DFT results

AlMoN2 in P4/mmm, #123 / r2SCAN+rVV10 (remark: doubtful) / density of states within about 0.2 eV of the Fermi energy: 0.444 states/eV per atom / Fermi-surface average of vF: 5.979 10⁵ m/s
F7K2Mn2Rb in I4/mmm, #139, (001) in-plane biaxial strain of +1% / r²SCAN (remark: not the ground state) / maximum spin magnetic moment on a single atom: 4.190 Bohr magnetons / elastic strain energy: 1.001 meV/atom / mean in-plane stress σ∥ (positive = tensile): 1.006 GPa
S6SeSn2TaTeV in P3m1, #156, (0001) in-plane biaxial strain of +0.8% / rVV10 / lattice strain Δd/d0 of the (0001) planes: -0.585 %
Ca3FeN3 in P6_3/m, #176 / GGA-PBE / maximum spin magnetic moment on a single atom: 1.586 Bohr magnetons
Zn2InSc3O8 in R-3m / SCAN (remark: doubtful) / mh* (harmonic average over directions): 1.629 m0
HfO4W in Pmn2_1, #31 / GGA-PBE / density: 9.675 g/cm3 / mean nearest-neighbor separation: 2.020 angstrom / cell length a: 3.032 angstrom / unit cell dimension b: 9.820 angstrom / unit-cell edge length c: 4.915 angstrom / W-site bond length averaged over the 6 nearest neighbours: 2.055 angstrom
IrO2 in P4_2/mnm, #136, (110) in-plane biaxial strain of -2% / r²SCAN / atomic volume: 10.5 Å³/atom; vs experiment: unstrained IrO2 (P42/mnm): volume = 10.68 Å³/atom (diffraction)
Mg7ZnO8 in Cmmm, -2.25% uniaxial strain along [100], other dimensions held / rigid-ion Morse (force field) / elastic strain energy: 4.893 meV/atom / σ_uniaxial (tensile > 0): -7.560 GPa
ordered Mg0.75Zn0.25O in P3m1, #156, (11-20) in-plane biaxial strain of +1.5% / GGA-PBEsol / computed bandgap: 2.03 eV
ordered W0.5Mo0.5O3, nanosheet, ε_biax = -1.5% in plane / GGA-PBEsol (remark: doubtful) / work function φ: 7.92 eV
Ag2In2S3Se in C2, #5 / GGA-PBEsol / atomic volume: 24.6 Å³/atom
O6Pb2SnZr in P4/mmm, #123 / GGA-PBEsol (remark: doubtful) / mh* (harmonic average over directions): 1.661 m0